Crystal & Symmetry & System & Theory & Theoretical E_gap [eV] & experiment \\
\hline
Fr2ZnH4 & I4/mmm & - & r²SCAN+SOC & 1.66 & - \\
BaSbBiO6 & P312 & - & DFT-r2SCAN & 2.36 & - \\
ordered PbGe0.5Si3.5 & R3m & - & HSE12s+SOC & 0.00 & - \\
LaPdAs & Cmcm & - & DFT-HSE06 & 0.00 & - \\
ScNb2Si2 & P4/mbm & - & DFT-HSE06 & 0.00 & - \\
HfTiO4 & I41md & +1.2% uniaxial strain along [001] & DFT-HSE06 & 3.98 & HfTiO4 (orthorhombic, Pbcn): optical gap = 3.42 eV (nanostructure, nanocrystalline sputtered film, allowed indirect transition, optical transmission) \\
V4SnN2O & P-6m2 & - & DFT-r2SCAN & 0.00 & - \\
CaBiO2I & I4mm & on the lattice of PbBiO2I & DFT-HSE06 & 2.53 & - \\
Ga4NPAs2 & Amm2 & - & DFT-HSE06 & 0.00 & - \\
Cs2CaCd2S4 & C2/m & - & BLYP & 2.00 & - \\
corundum-type In2S3 & - & - & DD-r²SCANH & 1.79 & In2S3 (I41/amd): band gap = 2.1 eV \\
Sn3NbGa2N2 & P3m1 & - & DFT-HSE06 & 0.00 & - \\
AlB2-type WB2 & - & - & OFR2 & 0.00 & WB2 (P63/mmc): band gap = 0 eV (metallic, no gap) \\
Ga3P2Sb & I-4m2 & (001)-plane biaxial strain: +2.4%, cell clamped out of plane & DFT-HSE06 & 1.07 & Ga3P2Sb (alloy, F-43m): band gap = 1.7 eV (film, spectroscopic ellipsometry) \\
Ca2Hf3O8 & C2/m & - & DFT (LDA) & 3.96 & - \\
2H-GaCuO2 & P6_3/mmc & - & DFT-HSE06 & 2.45 & GaCuO2 (phase not stated): optical gap = 3.6 eV (direct absorption edge, at F and L points) \\
B2 CoFe & Pm-3m & +2.4% (110) biaxial strain & HISS & 0.00 & unstrained CoFe (phase not stated): band gap = 0 eV (metallic, no gap) \\
CaZnAsH & R-3m & - & DFT (LDA) & 0.56 & - \\
CsAuZnTeSe & C2/m & - & DSH & 3.38 & - \\
AuAg3 & P6_3/mmc & - & DFT-HSE06 & 0.00 & - \\
CsTlSe & C2/m & - & DFT-HSE06 & 1.90 & - \\
NiCu3Al2 & P-3m1 & - & DFT-PBEsol & 0.00 & - \\
Mo4InC2As & P-6m2 & - & DFT-HSE06 & 0.00 & - \\
In8SnPb & C2/m & - & HSE12s & 0.00 & - \\